DFT results

[PET-MAD-S 1.6+D3(BJ) (machine-learned potential)] C3H12GaN (R3m), pressurized to 6 GPa: cell volume per atom = 7.1 Å³/atom; vs measured: C3H12GaN (R3m) at ambient pressure: volume 9.78 Å³/atom (150 K, diffraction)
[HSE06+D3] Hf2TeOH2Br2 (Pm): cell volume per atom = 19.3 Å³/atom
[DFT-PBEsol] Y2CuZn4Ga3 (P-4m2): cell volume per atom = 17.2 Å³/atom
[DFT-PBEsol] Sc2GeO5 (C2/c), -1% [010] uniaxial strain: cell volume per atom = 12.5 Å³/atom; vs measured: unstrained Sc2GeO5 (C2/c): volume 12.69 Å³/atom (diffraction)
[PET-OMat-S (machine-learned potential)] rhombohedral LaAlO3 (R-3c), +1% biaxial strain in the (10-10) plane: cell volume per atom = 11.3 Å³/atom; vs measured: unstrained LaAlO3 (R-3c): volume 11.05 Å³/atom (diffraction)
[DFT-r2SCAN] BaSr2BN3 (P4/mmm): cell volume per atom = 19.1 Å³/atom
[DFT-PBEsol] B2 AlIr (Pm-3m), pressurized to 16 GPa: cell volume per atom = 12.6 Å³/atom
[DFT-PBEsol] SnNa2SeTe (P2_1/m): cell volume per atom = 31.9 Å³/atom
[r2SCAN-L] CaFe2C2 (I4/mmm): cell volume per atom = 11.8 Å³/atom
[DFT-r2SCAN] CdLi2SiSe4 (I-42m): cell volume per atom = 23.9 Å³/atom
[DFT-r2SCAN] GaNi9Ge2 (P4/mmm): cell volume per atom = 11.1 Å³/atom
[DFT-PBEsol] Au3AgPd20 (I4/mmm), +1.6% [110] uniaxial strain: cell volume per atom = 15.0 Å³/atom
[PET-OMat-S (machine-learned potential)] Al5NiWTi (P2): cell volume per atom = 14.8 Å³/atom
[DFT-PBEsol] Pb3ZnPd4Sr2 (P-4m2): cell volume per atom = 23.3 Å³/atom
[optB88-vdW] LiNCO (R3m): cell volume per atom = 10.9 Å³/atom
[DFT-r2SCAN] In2K3Br5 (I4/mmm), -3.6% equibiaxial strain in (100): cell volume per atom = 34.8 Å³/atom
[PET-MAD-S 1.6 (machine-learned potential)] Cu5Ge (C2/m): cell volume per atom = 12.1 Å³/atom
[DFT-r2SCAN] MoCr2Ge (Ama2), -2% biaxial strain in the (010) plane: cell volume per atom = 12.6 Å³/atom
[optB88-vdW] Ru3Nb (I4/mmm), -1.2% [001] uniaxial strain: cell volume per atom = 14.8 Å³/atom
[DFT (LDA)] AlIrTiCa (F-43m): cell volume per atom = 16.0 Å³/atom
[PET-OMAD-S (machine-learned potential)] InAlPAs (Pmm2), at 3 GPa: cell volume per atom = 23.1 Å³/atom
[DFT-HSE06] Al2InGaN4 (C2/m), -1.5% [001] uniaxial strain: cell volume per atom = 9.5 Å³/atom
[MACE-MPA-0 (machine-learned potential)] HfSc2Ca3O9 (P-3m1): cell volume per atom = 13.9 Å³/atom
[HSE06+D3] C30H12O4 (P-1): cell volume per atom = 9.8 Å³/atom; vs measured: volume 9.88 Å³/atom (298 K, diffraction)
[DFT-PBEsol] SnNi2Sb (P-6m2): cell volume per atom = 16.7 Å³/atom
[PET-MAD-S 1.6 (machine-learned potential)] Mg4HgSe5 (R-3m): cell volume per atom = 21.3 Å³/atom
[r2SCAN+rVV10] AlCr2N (P6_3/mmc): cell volume per atom = 11.5 Å³/atom
[DFT (LDA)] Ga13P2 (R-3m): cell volume per atom = 22.4 Å³/atom
[DFT-HSE06] In2AuCuPd6 (P-1), +0.8% equibiaxial strain in (001): cell volume per atom = 16.0 Å³/atom
[r2SCAN+D3(BJ)] ZrSe3 (Cmcm), -3% biaxial strain in the (010) plane: cell volume per atom = 23.2 Å³/atom; vs measured: unstrained ZrSe3 (P21/m): volume 23.74 Å³/atom (diffraction)
[DFT-HSE06] Rh5Hf3 (Pbam): cell volume per atom = 16.1 Å³/atom; vs measured: volume 15.90 Å³/atom (diffraction)
[PET-OMat-S (machine-learned potential)] Ag3Ni4Ir (P3m1): cell volume per atom = 13.9 Å³/atom